{"formula": "BaAuSi₃", "sg": "I4mm", "xc": "GGA-PBEsol", "calculated band gap [eV]": 0.00}
{"formula": "OsSn", "sg": "P2₁3", "xc": "SOGGA11-X", "remark": "doubtful", "calculated band gap [eV]": 2.14}
{"formula": "CaGa₂SiN₄", "sg": "I4̄2m", "xc": "LDA", "calculated band gap [eV]": 1.84}
{"formula": "Ge₆SiC", "sg": "R3m", "case": "+1% uniaxial strain along [0001]", "xc": "GGA-PBEsol", "calculated band gap [eV]": 0.00}
{"formula": "Sc₂SSe₂", "sg": "Immm", "case": "at 2 GPa", "xc": "mBEEF", "calculated band gap [eV]": 0.93}
{"formula": "HfTeSe", "sg": "C2/m", "case": "at 2 GPa", "xc": "r2SCAN+rVV10", "calculated band gap [eV]": 0.00}
{"formula": "Zr₂FeAl₃", "sg": "R3̄m", "xc": "MVS", "calculated band gap [eV]": 0.00}
{"formula": "InAlBi2", "sg": "R3m", "xc": "HSE", "calculated band gap [eV]": 0.00}
{"formula": "ZnCN₂", "sg": "I4̄2d", "xc": "HSE", "calculated band gap [eV]": 4.90, "experiment": "band gap = 4.32 eV (indirect gap)"}
{"formula": "In₂Al₂NP₃", "sg": "Pmm2", "case": "+3% uniaxial strain along [010]", "xc": "HSE", "calculated band gap [eV]": 0.82}
{"formula": "BaRu₂GeAs", "sg": "I4mm", "xc": "HISS", "calculated band gap [eV]": 0.00}
{"formula": "Mg₆SSe₂Te₃", "sg": "Pm", "case": "+2.4% biaxial strain in the (100) plane, other dimensions held", "xc": "PBE0", "calculated band gap [eV]": 3.37}
{"formula": "WRu₂Ni", "sg": "P4/mmm", "case": "+1% uniaxial strain along [001]", "xc": "HSE", "calculated band gap [eV]": 0.00}
{"formula": "YScS₃", "sg": "C2/m", "xc": "LDA", "calculated band gap [eV]": 1.59}
{"formula": "Y₃AgAl₃Si₂", "sg": "P6̄2m", "xc": "r2SCAN+SOC", "calculated band gap [eV]": 0.00}
{"formula": "SrCu₂S₂", "sg": "I4/mmm", "xc": "HSE", "calculated band gap [eV]": 2.20}